At the PBE+D3(BJ) level, Ti2N2ClBr (space group No. 25) (remark: without LO-TO splitting) shows a highest-frequency Γ mode without LO–TO splitting of 646 1/cm.
According to SevenNet-0+D3(BJ) (machine-learned potential), Sr2ZrTiO6 (space group Amm2) (remark: without LO-TO splitting) has a highest-frequency Γ mode without LO–TO splitting of 762 1/cm.
At the MACE-MPA-0+D3(BJ) (machine-learned potential) level, Sb2WO6 (space group No. 41) (remark: doubtful: it relaxed to a cell whose proportions differ from the given one's by over 8%; without LO-TO splitting) shows a highest-frequency Γ mode without LO–TO splitting of 975 1/cm. When Sb2WO6 (P-1) is measured, the highest zone-centre phonon is 884 cm⁻¹ (nanostructure, 295 K, Raman).
According to DFT-PBEsol, LaRbS2 (space group No. 166) (-1.2% biaxial strain in the (10-10) plane) (remark: without LO-TO splitting) has a highest-frequency Γ mode without LO–TO splitting of 241 1/cm.
At the PET-OMat-S (machine-learned potential) level, Ni3AgMg4 (space group Cmmm) (remark: without LO-TO splitting) shows a highest-frequency Γ mode without LO–TO splitting of 309 1/cm.
According to Stillinger-Weber (force field), Hg4Te3Se (space group P-43m) (remark: without LO-TO splitting) has a highest-frequency Γ mode without LO–TO splitting of 198 1/cm.
According to DFT-PBEsol, HfSi5Ge6 (space group C2) (remark: without LO-TO splitting) has a highest-frequency Γ mode without LO–TO splitting of 387 1/cm.
According to PET-OMat-S (machine-learned potential), WGeC2 (space group No. 156) (remark: without LO-TO splitting) has a highest-frequency Γ mode without LO–TO splitting of 635 1/cm.
According to MACE-MPA-0 (machine-learned potential), ZnCdS2 (space group No. 115) (-1.5% uniaxial strain along [100]) (remark: without LO-TO splitting) has a highest-frequency Γ mode without LO–TO splitting of 292 1/cm.
At the DFT-PBE level, Ti2CsP2 (space group No. 139) (remark: without LO-TO splitting) shows a highest-frequency Γ mode without LO–TO splitting of 380 1/cm.
At the DFT-r2SCAN level, CdPd2Li (space group No. 225) (remark: without LO-TO splitting) shows a highest-frequency Γ mode without LO–TO splitting of 329 1/cm.
According to DFT-PBEsol, sulvanite copper niobium sulfide (+2% uniaxial strain along [001], other dimensions held) (remark: without LO-TO splitting) has a highest-frequency Γ mode without LO–TO splitting of 431 1/cm. As measured, unstrained Cu3NbS4 (P-43m) has a highest zone-centre phonon of 440 cm⁻¹ (infrared reflectivity).